Q: What does DFT (PBEsol) give for In₂AlAs₂Sb (space group P3m1) (external pressure of 3 GPa)?
A: The cell volume per atom is 27.1 A^3/atom.

Q: What does GFN1-xTB (tight binding) give for rhombohedral bismuth selenide (space group R-3m)?
A: The cell volume per atom is 25.7 A^3/atom.
Experimentally, Bi2Se3 (R-3m) has a volume of 28.38 Å³/atom (diffraction).

Q: What does PET-OMat-S (machine-learned potential) give for NiAs-type MoN (space group P63/mmc)?
A: The cell volume per atom is 10.0 A^3/atom.
As measured, MoN (P63mc) has a volume of 10.01 Å³/atom (diffraction).

Q: What does DFT (PBE) give for ordered Ge₀.₇Si₀.₃ (space group R3m)?
A: The cell volume per atom is 22.8 A^3/atom.

Task: estimate the DFT (PBEsol) result for Ni2NBr (space group P-4m2).
Answer: cell volume per atom 14.5 A^3/atom

Task: estimate the DFT (PBE) result for Ca2ZnBi2 (space group Ibam).
Answer: cell volume per atom 30.5 A^3/atom

Task: estimate the SevenNet-0 (machine-learned potential) result for PbSrRu₂O₆ (space group Imm2).
Answer: cell volume per atom 12.6 A^3/atom

Task: estimate the PET-MAD-S 1.6 (machine-learned potential) result for In₄Ga₄Se₆TeS (space group Amm2).
Answer: cell volume per atom 26.5 A^3/atom

Task: estimate the DFT (LDA) result for Hf₂Ti₂NbN₅ (space group Cm).
Answer: cell volume per atom 10.3 A^3/atom

Task: estimate the DFT (r2SCAN) result for A15 Mo₃Sn.
Answer: cell volume per atom 16.6 A^3/atom

Task: estimate the DFT (LDA) result for ordered Sn₀.₄Ge₀.₂Si₀.₄ (space group Imm2) (+2.4% strain applied along the [100] axis).
Answer: cell volume per atom 25.2 A^3/atom

Task: estimate the DFT (r2SCAN) result for Co2TiAl4 (space group Cm) (-1.5% uniaxial strain along [001]).
Answer: cell volume per atom 13.2 A^3/atom

Q: What does DFT (PBEsol) give for Nb₃RuN₄ (space group P3m1) ((0001)-plane biaxial strain: -0.75%)?
A: The cell volume per atom is 10.4 A^3/atom.

Q: What does rev-vdW-DF2 give for InGaSbCl (space group P3m1)?
A: The cell volume per atom is 30.0 A^3/atom.

Q: What does PET-OMAD-S (machine-learned potential) give for PdAu (space group R-3m) ((0001)-plane biaxial strain: -0.5%)?
A: The cell volume per atom is 15.6 A^3/atom.

Task: estimate the DFT (PBEsol) result for ordered ZnTe₀.₇₅S₀.₂₅ (space group P-43m) ((001)-plane biaxial strain: -1.6%).
Answer: cell volume per atom 25.2 A^3/atom